1. B2 Ni1 O6 Sn1 (R3̄): r2SCAN+U (remark: the magnetic order is undecided) max. atomic moment 1.74 μB, magnetization 0.25 T, magnetic energy difference ΔE = E_other − EFM (lowest-energy other order) 0.0 meV per magnetic atom
2. tellurium tetrafluoride (P2₁2₁2₁): r2SCAN+D4 shear modulus of elasticity 10 GPa, modulus of elasticity 25 GPa
3. In12 O28 Sb1 V3 (P1), no spin: r2SCAN meta-GGA D_calc 6.61 g/cm³, cohesive energy (E_coh) 4.78 eV/atom
4. Sc5 Si6 (Cmmm): r2SCAN meta-GGA incompressibility 106 GPa
5. imiterite (Ag₂HgS₂) (P2₁/c): r2SCAN meta-GGA magnetization M 0.00 μB per atom
6. Al1 Ru6 Ti5 (Immm): r2SCAN meta-GGA shear modulus of elasticity 117 GPa, modulus of elasticity 301 GPa
7. FeB-type YPt (Pnma): r2SCAN meta-GGA (remark: another defect is cheaper) ΔE for the lowest-energy site swap of two unlike atoms 5.69 eV
8. Cl2 Hg1 K1 N1 O3 (P6₃/mmc), (101̄2) facet, atoms: as cut: r2SCAN+rVV10 semilocal ionisation potential IP = E_vac − EV 7.54 eV, semi-local DFT electron affinity (EA) 3.69 eV
9. Bi1 Ge1 Te3 (P3̄1m): r2SCAN+rVV10 D_calc 6.48 g/cm³, E_compound − E_competing phases -26 meV atom⁻¹, cohesive energy (E_coh) 3.01 eV/atom
10. Al1 N1 Ti2 (P6₃/mmc), (101̄1) facet: r2SCAN+rVV10 surface energy 2.34 J m-2
11. tricalcium aluminate (I4/mmm): r2SCAN+rVV10 D_calc 3.58 g/cm³, E_compound − E_competing phases 39 meV atom⁻¹, cohesive energy (E_coh) 6.15 eV/atom [expt.: Ca3Al2O6 (Pa-3): density 3.04 g/cm³ (293 K)]
12. Sb2 Sc7 Te2 (Imm2): r2SCAN+rVV10 D_calc 5.20 g/cm³, E_compound − E_competing phases 68 meV atom⁻¹, cohesive energy (E_coh) 4.58 eV/atom, density of states at the Fermi level 0.69 per eV per atom
13. Ba1 Te2 Tl2 (R3̄m): optB86b-vdW heat of formation -0.89 eV/atom
14. Mo2 Ti1 V1 (Fm3̄m): r2SCAN meta-GGA heat of formation -0.06 eV/atom
15. Mo1 O16 Sn11 Sr4 (P1): r2SCAN meta-GGA max. atomic moment 1.69 μB, magnetization 0.08 T
16. β-hafnium nitride bromide (R3̄m): HSE06 hybrid DFT calculated electronic band gap 2.79 eV
17. Ni3N (P6322), interstitial Zn: r2SCAN meta-GGA binding energy Eb of one inserted Zn atom -2.57 eV, insertion voltage for a single Zn atom -1.29 V, volume occupied by a single inserted Zn atom 19.3 Å³, Zn-induced change in net cell magnetic moment (one atom added) 0.00 μB
18. Sr4Ga6O13 (Iba2): a search for surface states (r2SCAN) calculated extension of empty surface states into the gap from the conduction band edge 0.00 eV, calculated energy by which filled surface states extend into the bandgap 0.13 eV, calculated energy range of the band gap covered by surface states 0.13 eV
19. Hf2 Te1 (P4/nmm): r2SCAN+rVV10 D_calc 10.99 g/cm³, E_compound − E_competing phases 15 meV atom⁻¹, cohesive energy (E_coh) 5.87 eV/atom, density of states at the Fermi level 0.58 per eV per atom
20. inverse spinel Zn2SnO4 (Imma): r2SCAN+rVV10 incompressibility 168 GPa [expt.: Zn2SnO4 (inverse cubic spinel, Fd-3m): bulk modulus 150 GPa (300 K, high-pressure synchrotron powder XRD)]
21. NaInS2 (R-3m): HSE06 hybrid DFT magnetization M 0.00 μB per atom
22. In1 K1 O2 (R3̄m): r2SCAN+rVV10 V/N 14.3 Å³ per atom
23. Y(CO3)F (P-62c): HSE06 hybrid DFT calculated electronic band gap 6.68 eV
24. MnFeAl (Pnma), ion: Mn, by: vacancy, directions: 1: r2SCAN (on a learned potential's structures, which DFT didn't relax again where its forces were small, with any size correction from that potential's own relaxations) diffusion barrier of manganese vacancies along the easiest route 1.17 eV